{"formula": "SiGe", "sg": "Imm2", "xc": "optB88-vdW", "energy of formation [eV/atom]": 0.0}
{"formula": "cubic Rb₂MnF₆", "xc": "DFT (PBEsol)", "lattice constant a [Å]": 8.453, "density [g/cm³]": 3.737, "mean distance to the nearest neighbour [Å]": 2.080, "measured": "a = 8.528 Å (powder, experimental value quoted from Hoppe and Hofmann), density 3.7 g/cm³ (cubic, K2PtCl6 type, flotation)"}
{"formula": "anti-Ruddlesden-Popper Ca₄P₂O", "xc": "DFT (PBEsol)", "calculated band gap [eV]": 1.1}
{"formula": "TiMoCu₄", "sg": "#216", "xc": "PET-OMat-S (machine-learned potential)", "shear modulus (Hill average) [GPa]": 54.98, "Young's modulus (Hill average) [GPa]": 147.3, "elastic constant C11 [GPa]": 240.0, "elastic constant C12 [GPa]": 109.6, "elastic constant C44 [GPa]": 49.05, "Poisson's ratio (Hill average)": 0.340}
{"formula": "LiBaLaHf3O9", "sg": "P3m1", "xc": "HSE06@PBE", "calculated band gap [eV]": 5.8}
{"formula": "VS2", "case": "sheet, +3% uniaxial strain in its plane, at right angles to a shortest lattice vector", "xc": "DFT-LDA", "net moment [μB/atom]": 0.2}
{"formula": "K2PdF4", "sg": "I4/mmm", "case": "-2% biaxial strain in the (001) plane", "xc": "DFT (PBE)", "strain normal to the (001) plane [%]": 1.663}
{"formula": "Li2SnF6", "sg": "P-31m", "case": "+1% uniaxial strain along [11-20], other dimensions held", "xc": "r2SCAN meta-GGA", "mean electron mass [m_e]": 0.79}
{"formula": "RuCoAl₂", "sg": "#123", "xc": "DFT (PBE)", "density of states within about 0.2 eV of the Fermi level [states/eV per atom]": 0.578, "mean Fermi velocity [10⁵ m/s]": 3.803}
{"formula": "BAs", "sg": "#194", "case": "(0001) in-plane biaxial strain of +3%", "xc": "r²SCAN+rVV10", "remark": "without LO-TO splitting", "top optical phonon [cm-1]": 741, "measured": "unstrained BAs (zinc blende, F-43m): highest zone-centre phonon 698 cm⁻¹ (single crystal, 294 K, Raman spectroscopy)"}
{"formula": "Li₇Sn₂", "sg": "#65", "case": "+1.5% axial strain in the [010] direction", "xc": "r²SCAN+rVV10", "volume [Å³/atom]": 18, "measured": "unstrained Li7Sn2 (Cmmm): volume 17.84 Å³/atom (diffraction)"}
{"formula": "In₃P₂As", "sg": "#156", "case": "(0001) plane strained biaxially by +2%, remaining dimensions unchanged", "xc": "SevenNet-0 (machine-learned potential)", "energy relative to the unstrained cell [meV/atom]": 8.005, "mean in-plane stress, positive in tension [GPa]": 2.143}